Calculated properties

Calculations on InGa2 (space group I4/mmm) with GGA-PBEsol yield an enthalpy of formation of 0.04 eV per atom. Calculations on SmSF (space group P4/nmm) with GGA-PBEsol yield a unit cell dimension a of 3.852 Å, a c lattice constant of 6.832 Å, a density of 6.598 g/cm3 and an average nearest-neighbour interatomic distance of 2.595 Å. Measurements on it find a = 3.872, c = 6.875 Å (diffraction) and a density of 6.49 g/cm³ (tetragonal PbFCl type, X-ray density).